Computed values

trigonal Al3NP2 [P3m1, No. 156] by r²SCAN+rVV10 (remark: without LO-TO splitting) → ω_max(Γ) 694 1/cm
tetragonal tungsten digermanide [I4/mmm, No. 139], under an applied pressure of 3 GPa by PET-MAD-S 1.6 (machine-learned potential) (remark: without LO-TO splitting) → ω_max(Γ) 272 1/cm
tetragonal ZnCdO2 [P-4m2, No. 115] by LDA (remark: without LO-TO splitting) → ω_max(Γ) 525 1/cm
omega-titanium, under uniaxial strain of +1% in the [11-20] direction by r2SCAN (remark: without LO-TO splitting) → ω_max(Γ) 234 1/cm
rhombohedral Al2In3P2As3 [R3m, No. 160] by GFN1-xTB (tight binding) (remark: without LO-TO splitting) → ω_max(Γ) 394 1/cm
tetragonal HfZr2CN2 [I4/mmm, No. 139] by MACE-MPA-0 (machine-learned potential) (remark: without LO-TO splitting) → ω_max(Γ) 554 1/cm
C40 molybdenum disilicide, biaxial ε_∥ = +3.6%, (0001) plane by PBEsol (remark: without LO-TO splitting) → ω_max(Γ) 418 1/cm [experimental value: unstrained MoSi2 (I4/mmm): highest zone-centre phonon = 440 cm⁻¹ (Raman scattering)]
SiGe5 [I-4m2], at 4.5 GPa by PET-OMAD-S (machine-learned potential) (remark: without LO-TO splitting) → ω_max(Γ) 407 1/cm